Calculated properties

PdPt5 in C2/m was studied in DFT (r2SCAN), where its V/N equals 15 A^3/atom.
Re4Fe2PtNi3 in P4mm (on the lattice of Mn4Fe2PtNi3) was studied in DFT (r2SCAN), where its net spin moment equals 0.5 Bohr magnetons per atom.
Within DFT-PBEsol, Cd4SSnTe4 in R-3m (using the Pb4SnSTe4 cell parameters) is found to have a DOS within ~0.2 eV of E_F of 0.200 states/eV per atom.
Within RPA@r2SCAN, ZrPdAuTl in F-43m is found to have an enthalpy of formation of -0.4 eV atom⁻¹.
FeO6Pb2Ta in Pmm2 (ε = +2% along [001], all other strain components zero) was studied in DFT (r2SCAN) (remark: not the ground state), where its mean NN distance equals 2.015 Å, its shortest center-to-vertex distance in the Pb coordination polyhedron equals 2.376 Å and its distance from Pb to its farthest first-shell neighbor equals 3.285 Å.
Within MGGAC, ordered Hf0.5Ti0.5Zr2Si2 in P4/m is found to have a DOS within ~0.2 eV of E_F of 0.760 states/eV per atom.
Within DFT (LDA), CdMg2O7Zn4 in R3m is found to have a calculated bandgap of 0.6 eV.
Ru4FeAl3 in P4/mmm was studied in DFT (r2SCAN), where its DOS within ~0.4 eV of E_F equals 0.622 states/eV per atom and its highest spin magnetic moment among all atomic sites equals 2.819 Bohr magnetons.
Within DFT (r2SCAN), Y3P2Bi in P-3m1 (at 4 GPa) is found to have a length of lattice vector a of 4.051 Å, a c lattice constant of 20.51 Å, a ρ of 6.125 g/cc, a mean NN distance of 2.847 Å, a shortest center-to-vertex distance in the P coordination polyhedron of 2.785 Å and a distance from P to its farthest first-shell neighbor of 2.845 Å.
Within DFT (r2SCAN), monoclinic CaGe2O5 ((100) biaxial strain, ε_∥ = +2.4%, ε_⊥ = 0) is found to have a mean NN distance of 1.865 Å, a shortest center-to-vertex distance in the O coordination polyhedron of 1.770 Å and a distance from O to its farthest first-shell neighbor of 1.976 Å.
NbRb3Te4 in I-43m was studied in BEEF-vdW, where its orientationally averaged effective hole mass (harmonic average) equals 0.922 m0, its c11 equals 22.43 GPa, its c12 equals 3.84 GPa and its c44 equals -2.57 GPa.
Ag4SrZn in P-6m2 (ε_biax = +2% in the (0001) plane) was studied in SevenNet-0 (machine-learned potential), where its V/N equals 22 A^3/atom.
Within vdW-DF2, Ag3AlNi3 in R3m is found to have a DOS within ~0.2 eV of E_F of 0.649 states/eV per atom, a spin polarization near the Fermi level of -9.39 % and a highest spin magnetic moment among all atomic sites of 0.202 Bohr magnetons.
Within optPBE-vdW, Ge12PbSn3 in P3m1 is found to have an enthalpy of formation of 0.1 eV atom⁻¹.
Within M06-SX, BeS in P-3m1 is found to have a conduction-band effective mass of 0.51 m0.
LaMnNP in P4/nmm was studied in hybrid DFT (HSE06), where its calculated bandgap equals 0.0 eV.
In experiments on GaP (F-43m) at ambient pressure, the volume is 20.24 Å³/atom (diffraction). Within hybrid DFT (HSE06), wurtzite GaP (P = 2 GPa) is found to have a V/N of 20 A^3/atom.
CaGaPd in P2_1/c was studied in PET-OMat-S (machine-learned potential), where its V/N equals 21 A^3/atom.
Al4GaInSe6 in Cm was studied in BLYP+D3, where its calculated lowest direct band-gap energy E_dir equals 1.945 eV.
Experiment gives unstrained CuGaS2 (I-42d) a volume of 18.75 Å³/atom (diffraction). Within hybrid DFT (HSE06), chalcopyrite CuGaS2 in I-42d (-2.4% biaxial strain in the (110) plane) is found to have a V/N of 18 A^3/atom.
PbSe2Sn in Amm2 (+1% uniaxial strain parallel to [010]) was studied in DFT (LDA), where its strain energy E_s equals 0.496 meV/atom and its stress along the uniaxial loading direction (positive for tension) equals 0.610 GPa.
A sheet of Hf4ZrSe10 (+1.5% biaxial strain in its plane) was studied in DFT-PBEsol (remark: doubtful: the result may have an error that comes from the set-up or the analysis), where its conduction-band effective mass equals 0.34 m0.
Within DFT (r2SCAN), Al5Cu4 in P-1 is found to have a V/N of 14 A^3/atom.
Within hybrid DFT (HSE06), Au4CaIn2 in I4/mmm (ε_biax = -1% in the (100) plane) is found to have a calculated bandgap of 0.0 eV.
When unstrained NaSbZn (P4/nmm) is measured, the volume is 24.61 Å³/atom (diffraction). Within MACE-MPA-0 (machine-learned potential), NaSbZn in P4/nmm (ε_biax = +3% in the (001) plane) is found to have a V/N of 26 A^3/atom.
Within DFT-PBEsol, spinel CdCr2S4 in Fd-3m is found to have an enthalpy of formation of -0.7 eV atom⁻¹.
Within hybrid DFT (HSE06), Ag2CuMn3 in Pm is found to have an enthalpy of formation of 0.0 eV atom⁻¹.
ordered KFeAl0.5Ga0.5H6 in C2 ((001) biaxial strain, ε_∥ = +3%, ε_⊥ = 0) was studied in DFT-PBEsol, where its strain energy E_s equals 5.052 meV/atom and its mean in-plane stress σ_∥ (positive = tensile) equals 2.921 GPa.
Ge3S4Te2 in P-3m1 was studied in hybrid DFT (HSE06) (remark: doubtful: it includes the strain energy of another functional's geometry), where its enthalpy of formation equals 0.0 eV atom⁻¹.
In experiments on MoN (P63mc), the volume is 10.01 Å³/atom (diffraction). MoN in Pnma was studied in SevenNet-0 (machine-learned potential), where its V/N equals 10 A^3/atom.
Co2MoPt in I4/mmm was studied in DFT-PBEsol, where its net spin moment equals 0.2 Bohr magnetons per atom.
ordered Mg1.5Zn0.5VO4 in R-3m (+1.2% uniaxial strain parallel to [0001]) was studied in DFT (r2SCAN), where its mean strain normal to the load axis equals -0.320 %.